HSE run on K3SbS4 (potassium thioantimonate) (R3c) finished: calculated bandgap = 3.4 eV
HSE run on CaLiN (Pnma) finished: calculated bandgap = 2.4 eV
HSE run on P2S8SiZn (P-42m) finished: calculated bandgap = 2.5 eV
PBE0 run on CsSbAsF7 (P1) finished: calculated bandgap = 6.6 eV
HSE run on SnTe (tin telluride) (R3m) finished: calculated bandgap = 0.3 eV; vs observed: SnTe (Fm-3m): band gap 0.3 eV (0 K)
HSE run on Cs2CuHCl6 (P42/mnm) finished: calculated bandgap = 1.9 eV
GGA-PBEsol run on Be2LaPd3 (P6/mmm) finished: calculated bandgap = 0.0 eV
r2SCAN+rVV10 run on S8Ti2W (Pm) finished: calculated bandgap = 0.4 eV
r²SCAN run on Y3NiGa5 (P-62m) finished: calculated bandgap = 0.0 eV
HSE run on CaCu2O2 (I41/amd) finished: calculated bandgap = 2.8 eV
HSE run on LiRaLaCl6 (P3) finished: calculated bandgap = 6.0 eV
r²SCAN run on CCaF4KLuN2 (Pnma) finished: calculated bandgap = 4.7 eV
HSE run on CaO4Tl2 (Cmcm) finished: calculated bandgap = 1.0 eV
HSE run on Br6OSi2 (R-3) finished: calculated bandgap = 5.5 eV
r2SCAN+D4 run on (NO2)H3F4 (R3) finished: calculated bandgap = 4.0 eV
HSE run on As3RbZn4 (P4/mmm) finished: calculated bandgap = 0.7 eV; vs observed: band gap 0.58 eV (polycrystal, Arrhenius fit of intrinsic resistivity above 595 K)
r²SCAN run on pyrite-type copper diselenide finished: calculated bandgap = 0.0 eV; vs observed: band gap 0 eV (a metal, no gap)
HSE06+D3 run on Ca2I2Po (R-3m) finished: calculated bandgap = 3.0 eV
r2SCAN+rVV10 run on Cu2CdTiSe4 (I-42m) finished: calculated bandgap = 0.7 eV
HSE06 with spin-orbit coupling run on GaGeSe (P63mc) finished: calculated bandgap = 1.0 eV
HSE run on Br6Cs2KSb (Fm-3m) finished: calculated bandgap = 3.6 eV
HSE run on W3P2Se6F6 (P321) finished: calculated bandgap = 2.1 eV
HSE run on CdH6IrK (R3m) finished: calculated bandgap = 4.2 eV
HSE run on CsBr2Cl (Pnma) finished: calculated bandgap = 3.5 eV